Calculated properties

Calculations on V2AlC MAX phase (P63/mmc) with BEEF-vdW (remark: without LO-TO splitting) yield a highest-frequency Γ mode without LO–TO splitting of 692 cm^-1.
Measurements on CuCrO2 (R-3m) find a highest zone-centre phonon of 702.7 cm⁻¹ (3-layer polytype, powder, Raman). With MS2, we obtain for delafossite copper(I) chromite (remark: without LO-TO splitting) a highest-frequency Γ mode without LO–TO splitting of 705 cm^-1.